Simulation summary

At the DFT (PBEsol) level, skutterudite IrP3 (Im-3) shows a shear modulus (Hill average) of 118.1 GPa, a Young's modulus (Hill average) of 292.4 GPa, an elastic constant C11 of 347.2 GPa, an elastic constant C12 of 104.6 GPa, an elastic constant C44 of 116.1 GPa and a Poisson's ratio (Hill average) of 0.237.
According to DFT (PBEsol), Ba2CaTa3O9 (P4/mmm) has a density of 8.374 g/cm³, a mean distance to the nearest neighbour of 2.178 Å, a lattice constant a of 4.041 Å, a lattice constant c of 12.16 Å and a mean distance from the Ba site to its 12 nearest neighbours of 2.884 Å.
According to HSE06 hybrid DFT, NbP (#109) (+1.5% (100) biaxial strain) has a calculated band gap of 0.0 eV. In the lab, unstrained NbP (non-centrosymmetric tetragonal, I41md) shows a band gap of 0 eV (metallic, no gap).
According to DFT (PBEsol), Hf3CN2 (#11) (-1% (001) biaxial strain) has a volume of 11 Å³ per atom.
According to PBE+D3(BJ), LiInP2O6 (#5) has a formation energy of -1.9 eV per atom.
According to DFT (PBE), Ni3Co3Mn2 (#25) has a calculated band gap of 0.0 eV.
According to DFT (PBEsol), HfWO5 (C2) (+1.2% biaxial strain in the (100) plane) has an energy relative to the unstrained cell of 2.500 meV/atom and a mean in-plane stress, positive in tension of 3.085 GPa.
At the GFN1-xTB (tight binding) level, NbSSe (P3m1) (+0.8% biaxial strain in the (0001) plane) shows a density of states within about 0.4 eV of the Fermi level of 1.040 states/eV per atom, an energy relative to the unstrained cell of 0.992 meV/atom and a mean in-plane stress, positive in tension of 0.940 GPa.